| crystal | space group | case | experimental value | method | remark | result |
|---|---|---|---|---|---|---|
| Ti3O | Cmcm | - | - | GGA-PBEsol | - | lowest optical phonon frequency at Γ (imaginary shown as negative) 88.34 cm^-1 |
| P | R-3m | at 4 GPa | P (Cmce) at ambient pressure: volume 19.03 Å³/atom (293 K, diffraction) | r2SCAN+D3(BJ) | - | atomic volume 20 Å^3/atom |
| orthorhombic GaSe | Pnnm, no. 58 | - | GaSe (phase not stated): formation enthalpy -0.7514 eV/atom (single crystal, 298.15 K, combustion and synthesis calorimetry) | GGA-PBEsol | - | formation enthalpy -0.5 eV/atom |
| rhombohedral Zn₂SiGeSe₆ | R3, no. 146 | - | - | r2SCAN+rVV10 | doubtful: it includes the strain energy of another functional's geometry | formation energy referenced to the R-3 phases of ZnGeSe₃ and ZnSiSe₃ 0.812 meV atom⁻¹ |
| tetragonal ZrAsP | P4/nmm, no. 129 | - | - | PET-OMat-S (machine-learned potential) | - | formation enthalpy -0.9 eV/atom |
| monoclinic ordered ZrSe₁.₇₅S₀.₂₅ | Cm, no. 8 | - | - | rVV10 | - | atomic volume 26 Å^3/atom |
| half-Heusler DyPdBi | - | - | - | HSEsol | not the ground state | calculated energy band gap 0.0 eV |
| orthorhombic HfIrCu | Cmcm, no. 63 | (010) biaxial strain, ε = +1.6% | - | HSE | - | lowest optical phonon frequency at Γ (imaginary shown as negative) 79.67 cm^-1 |
| triclinic Mg₆SO₃Se₂ | P1, no. 1 | - | - | HSE | - | atomic volume 17 Å^3/atom |
| Mg4Au4GaSn3 | P-43m | on the lattice of Mg4Au4Al3Ga | - | GGA-PBEsol | - | lowest optical phonon frequency at Γ (imaginary shown as negative) 66.80 cm^-1 |
| hexagonal CaCdAsH | P6₃mc, no. 186 | +1% uniaxial strain parallel to [11-20] | - | GGA-PBEsol | - | lowest optical phonon frequency at Γ (imaginary shown as negative) 59.95 cm^-1 |
| tetragonal RbNaZn₂P₂ | P4mm, no. 99 | - | - | GGA-PBEsol | - | formation enthalpy -0.4 eV/atom |
| Nb2FeNiSn2 | I-42d | - | - | PET-OMat-S (machine-learned potential) | - | lowest optical phonon frequency at Γ (imaginary shown as negative) 89.77 cm^-1 |
| In2S3 | R-3c | - | - | r²SCAN | - | lowest optical phonon frequency at Γ (imaginary shown as negative) 65.09 cm^-1 |
| RuSi2Al6 | P-62m | - | - | PET-OMat-S (machine-learned potential) | - | K_0 96 GPa |
| AlB2N2P | I-4m2 | +3% uniaxial strain along [001] | - | PET-OMAD-S (machine-learned potential) | - | atomic volume 9 Å^3/atom |